Within PET-MAD-S 1.6 (machine-learned potential), monoclinic La6Bi3PTe2 (#12) (remark: without LO-TO splitting) is found to have a highest zone-center phonon of 200 cm-1.
Within PET-MAD-S 1.6+D3(BJ) (machine-learned potential), Sr6Ca6SnSi5 (P-6) (-1.5% biaxial strain in the (0001) plane) is found to have an energy relative to the unstrained cell of 3.581 meV/atom and a mean in-plane stress, positive in tension of -1.296 GPa.
hexagonal Li6AsBi (#187) was studied in HSEsol, where its volume equals 18.0 Å³/atom.
C15b Laves phase MgCu4Sn (-2.25% uniaxial strain along [001]) was studied in vdW-DF-cx, where its density of states within about 0.2 eV of the Fermi level equals 0.147 states/eV per atom.
monoclinic Ag2CdSiSe3Te (#8) (at 1 GPa) was studied in r²SCAN-L, where its electron effective mass equals 0.11 m_e.
orthorhombic Pt5Au (#65) was studied in DFT-HSE06, where its computed band gap equals 0.00 eV.
Within DFT-HSE06, monoclinic VPt4 (#12) is found to have a density of states within about 0.4 eV of the Fermi level of 0.826 states/eV per atom.
Within DFT-r2SCAN, rhombohedral Al4B3P3As4 (#160) (+0.75% uniaxial strain along [0001]) is found to have a hole mass (harmonic mean over directions) of 0.296 m_e, an energy relative to the unstrained cell of 0.706 meV/atom and a uniaxial stress, positive in tension of 1.688 GPa.
Within DFT-PBEsol, rhombohedral LiAl2TaO6 (#148) is found to have a volume of 10.2 Å³/atom.
Within DFT-r2SCAN, tetragonal V5Pd (#123) (+0.8% biaxial strain in the (001) plane) is found to have a lattice constant a of 3.025 Å, a lattice constant c of 8.956 Å, a density of 7.316 g/cm³, a mean distance to the nearest neighbour of 2.571 Å, a shortest distance from V to its first shell of neighbours of 2.532 Å and a longest distance from V to its first shell of neighbours of 3.025 Å.
Within AM05, AlB2-type HfB2 (P6/mmm) (+2% uniaxial strain along [0001]) (remark: without LO-TO splitting) is found to have a highest zone-center phonon of 854 cm-1.
trigonal BaNbP2O8 (#164) was studied in DFT-r2SCAN, where its formation energy equals -2.82 eV/atom.
Within r²SCAN+D4, tetragonal BaSe2O (#113) (remark: doubtful: it includes the strain energy of another functional's geometry) is found to have a formation energy of -1.19 eV/atom.
tetragonal Cu4Zn5 (#139) (+1% biaxial strain in the (001) plane) was studied in SOGGA, where its density of states within about 0.2 eV of the Fermi level equals 0.224 states/eV per atom.
cubic Pb2ScTaO6 was studied in SevenNet-0 (machine-learned potential), where its formation energy equals -2.39 eV/atom.
Within LDA (VWN), orthorhombic Pt2NiZn (#47) (spins ferromagnetic) is found to have a magnetic moment of 0.22 μB/atom.
Within DFT-r2SCAN, rhombohedral ZnSiO3 (#155) (-1% biaxial strain in the (0001) plane) is found to have a volume of 8.7 Å³/atom. In the lab, unstrained ZnSiO3 (C2/c) shows a volume of 11.05 Å³/atom (diffraction).
Within vdW-DF2, cubic NaTi2O4 (#227) is found to have a computed band gap of 0.00 eV.
Within DFT-r2SCAN, KTlCl4 (I41/a) (+4.5% biaxial strain in the (100) plane) is found to have a volume of 32.0 Å³/atom. In the lab, unstrained KTlCl4 (I41/a) shows a volume of 30.33 Å³/atom (diffraction).
Within PBEsol+SOC, tetragonal MnCoAl (#107) (on the lattice of MnCoGa) is found to have a computed band gap of 0.00 eV.
Within PET-MAD-S 1.6 (machine-learned potential), trigonal Cd2SnS3 (#164) is found to have an elastic constant C44 of 32.05 GPa, a Poisson's ratio (Hill average) of 0.310, a longitudinal speed of sound in a polycrystal of 4.398 km/s, a transverse speed of sound in a polycrystal of 2.309 km/s and an elastic Debye temperature of 276.1 K.
tetragonal CdZn4S3Se2 (#119) was studied in DD-r²SCANH, where its computed smallest direct gap equals 2.857 eV.
Within r²SCAN+rVV10, rhombohedral SnBiSe3 (#148) is found to have a computed smallest direct gap of 0.371 eV.
C6Br4O6Ru2 (C2/m) was studied in optB88-vdW (remark: doubtful), where its electron effective mass equals 3.67 m_e.